Simulation summary

formula	space group	case	experiment	method	remark	result
Ru<sub>4</sub>Ge<sub>3</sub>C	R3	+0.5% uniaxial strain parallel to [0001]	-	HSE06@PBE	doubtful: the step to a band edge, which was taken from another method's bands, may not hold here	calculated band gap E<sub>g</sub> 0.43 eV
TaGaP	P-62m	+1.5% uniaxial strain parallel to [0001]	-	DFT-PBEsol	-	mean transverse strain ε<sub>trans</sub> -0.452 %
CPb<sub>3</sub>	P-4m2	(001) plane strained biaxially by +3%, remaining dimensions unchanged	-	DFT-PBE	doubtful	strain energy E<sub>s</sub> 12.60 meV/atom
HfCo<sub>5</sub>NiGe<sub>6</sub>	Cmm2	at p = 15 GPa	-	WC	-	D(E) averaged from about 0.4 eV below to about 0.4 eV above E<sub>F</sub> 0.652 states/eV per atom; spin polarisation near the Fermi level 2.17 %; highest spin moment of any atom 0.123 Bohr magnetons
RuCuGa<sub>4</sub>	Pmmm	-	-	DFT (LDA)	-	ΔE<sub>f</sub> -0.15 eV/atom
Hf3Se5Te	-	sheet, +1.6% uniaxial strain along a shortest lattice vector, other dimensions held	-	DFT-PBE	-	average nearest-neighbor distance 2.708 angstrom; vertical height h between the lowest and highest atoms 3.385 angstrom; shortest center-to-vertex distance in the Se coordination polyhedron 2.681 angstrom; maximum first-shell bond length around selenium 2.700 angstrom
Sc<sub>4</sub>MnGa<sub>3</sub>	I4/mcm	-	-	DFT-PBE	-	average volume per atom 18.9 Å3/atom
SrSc2HfO6	R32	-	-	DFT-r2SCAN	-	CBM effective mass 0.56 m_e
YSc<sub>2</sub>InN<sub>4</sub>	Pmm2	-	-	DFT-PBEsol	-	calculated direct gap E<sub>g</sub>,dir 0.656 eV
TeSe2	P43212	+2% biaxial strain in the (110) plane, other dimensions held	-	AM05	-	calculated direct gap E<sub>g</sub>,dir 0.991 eV
CaMn<sub>2</sub>As<sub>2</sub>	P-3m1	biaxially strained by -1% in the (0001) plane	-	DFT-PBE	-	highest spin moment of any atom 3.573 Bohr magnetons; strain energy E<sub>s</sub> 1.711 meV/atom; average in-plane stress (tensile positive) -1.123 GPa
CoNbSe4	P-6m2	-	-	DFT (LDA)	doubtful: it includes the strain energy of another functional's geometry	ΔE<sub>f</sub> -0.56 eV/atom
LiBr	P6<sub>3</sub>/mmc	-	LiBr (Fm-3m): volume 20.81 Å³/atom (diffraction)	PBE+D3(BJ)	-	average volume per atom 19.8 Å3/atom
GaAlP2	P-4m2	+2.4% biaxial strain in the (110) plane	-	GFN1-xTB (tight binding)	-	strain energy E<sub>s</sub> 7.699 meV/atom; average in-plane stress (tensile positive) 2.295 GPa
Mo4S5Te3	Pm	-	-	HSE06@PBE	-	calculated direct gap E<sub>g</sub>,dir 1.507 eV
Li2SrGeS4	I-42m	+1.6% biaxial strain in the (001) plane, other dimensions held	unstrained Li2SrGeS4 (tetragonal, I-42m): band gap 3.75 eV	PBE0@PBE	-	calculated direct gap E<sub>g</sub>,dir 3.876 eV